Calculated properties

crystal & space group & system & method & remark & cell volume per atom [Å^3/atom] & experiment \\
\hline
W₂MoN₃ & P3m1 & -1% biaxial strain in the (0001) plane & PBE & - & 11.7 & - \\
Ge₅SiC₂ & R3m & -2% biaxial strain in the (0001) plane & PET-MAD-S 1.6 (machine-learned potential) & - & 16.2 & - \\
LaNiBN & P4/nmm & +2.4% biaxial strain in the (110) plane & PBEsol & - & 13.0 & unstrained LaNiBN (P4/nmm): volume 13.29 Å³/atom (diffraction) \\
yttria & R3̄c & -0.8% biaxial strain in the (11-20) plane & WC & - & 14.2 & unstrained Y2O3 (Ia-3): volume 14.90 Å³/atom (295 K, diffraction) \\
Ca2Cr2Rh3C4 & Fmmm & - & PBE & - & 12.6 & - \\
HfZrNbN3 & P-3m1 & P-3m1 order with 0% unlike pairs & PET-OMat-S (machine-learned potential) & - & 11.6 & - \\
SnGeTe4 & P-3m1 & - & rev-vdW-DF2 & - & 29.6 & - \\
simple cubic antimony & - & - & r2SCAN & - & 29.4 & volume 31.55 Å³/atom (diffraction) \\
HfWTi₂O₈ & Cmmm & - & CHGNet 0.3.0 (machine-learned potential) & - & 11.6 & - \\
In4NP3 & R3m & -2% uniaxial strain along [1-100] & GFN1-xTB (tight binding) & - & 24.2 & - \\
Ir₂AgCuAl₁₂ & P3m1 & at 5 GPa & PET-MAD-S 1.6 (machine-learned potential) & - & 15.2 & - \\
SnSi₆C₇ & I4̄m2 & -2% biaxial strain in the (001) plane & PBE & - & 10.9 & - \\
CuAu-ordered InGaP₂ & P4̄m2 & -2% biaxial strain in the (001) plane & PBE & - & 23.0 & - \\
titania & Fd3̄m & +1.5% biaxial strain in the (001) plane & PBE & - & 24.9 & unstrained TiO2 (P42/mnm): volume 10.41 Å³/atom (diffraction) \\
GdCuPb & P6₃/mmc & - & SevenNet-l3i5 (machine-learned potential) & - & 23.4 & - \\
Cd₇Si & P4/mmm & +1% uniaxial strain along [001] & r2SCAN & - & 21.3 & - \\
NiCu & Cmmm & - & PBEsol & - & 10.8 & - \\
In₃NPAs & P3m1 & - & PBE & - & 23.7 & - \\
RbPtVF6 & Imma & - & PBE+U & - & 17.1 & - \\
zinc-blende indium(III) antimonide & - & - & PBEsol & - & 34.3 & volume 33.85 Å³/atom (diffraction) \\
MgLaScO₄ & I4mm & - & r2SCAN & - & 12.3 & - \\
titanium(IV) sulfide & P6₃/mmc & - & LDA & - & 17.7 & TiS2 (C2/m): volume 39.12 Å³/atom (diffraction) \\
TaNb₃P₄ & P1 & P1 order with 50% unlike pairs & PBE & - & 15.9 & - \\
InAgHf₂O₆ & I4̄2m & - & PBE & - & 12.9 & - \\
Pb₃SiC₂ & P3m1 & - & r2SCAN+rVV10 & - & 20.3 & - \\
NaLiNbO₂ & P3m1 & at 2.5 GPa & MACE-MPA-0 (machine-learned potential) & - & 12.9 & - \\
FePdB₂ & Amm2 & - & SevenNet-0 (machine-learned potential) & doubtful: it relaxed to a cell whose proportions differ from the given one's by over 8% & 9.3 & - \\
Cd₈S₄Se₃Te & Pm & +1% uniaxial strain along [001] & MACE-MPA-0+D3(BJ) (machine-learned potential) & - & 27.8 & - \\
Sr₃Hf₂TiO₉ & P3̄m1 & - & SevenNet-0 (machine-learned potential) & - & 13.5 & - \\
silicon carbide & P6₃/mmc & - & GFN1-xTB (tight binding) & - & 15.5 & SiC (R3m): volume 10.36 Å³/atom (diffraction) \\
wurtzite zinc telluride & - & -3% uniaxial strain along [0001] & bond-order (force field) & - & 27.1 & unstrained ZnTe (P63mc): volume 27.59 Å³/atom (diffraction) \\
NaLiSe₂ & P3m1 & - & r2SCAN & - & 22.6 & - \\